Computed values

As measured, B2O3 (hexagonal, P3121) has a formation enthalpy of -1272 kJ/mol, or -2.637 eV/atom. Within r²SCAN, β-B2O3 (Cmc21) is found to have a formation enthalpy of -2.52 eV/atom.
In experiments on Hg2Mg (I4/mmm), the formation enthalpy is -60.5 kJ/mol (298 K, Knudsen effusion mass spectrometry). Hg2Mg (Pnma) was studied in r²SCAN, where its formation enthalpy equals -0.12 eV/atom.
Experiment gives CrPb2O5 (C2/m) a formation enthalpy of -1172 kJ/mol (298.15 K, acid solution calorimetry). phoenicochroite (CrPb2O5) was studied in r²SCAN, where its formation enthalpy equals -1.67 eV/atom.
Within r²SCAN, WIrBiO6 (P312) is found to have a formation enthalpy of -1.53 eV/atom.
Within r²SCAN, Al3Cu2 (P-3m1) is found to have a formation enthalpy of -0.19 eV/atom.
alpha-GaAgO2 was studied in r²SCAN, where its formation enthalpy equals -1.42 eV/atom.
ZrHgTe2 (P-3m1) was studied in r2SCAN+rVV10, where its formation enthalpy equals -0.72 eV/atom.
ZrPtAu (I4mm) was studied in r²SCAN, where its formation enthalpy equals -0.96 eV/atom.
Ni2Y (Fd-3m) was studied in r²SCAN, where its formation enthalpy equals -0.37 eV/atom.
Within r²SCAN, Ru2P (Pnma) is found to have a formation enthalpy of -0.44 eV/atom.
Within r2SCAN+rVV10, BiCa3Br3 (Pm-3m) is found to have a formation enthalpy of -1.86 eV/atom.
AlKTe2 (C2/c) was studied in r2SCAN+rVV10, where its formation enthalpy equals -0.94 eV/atom.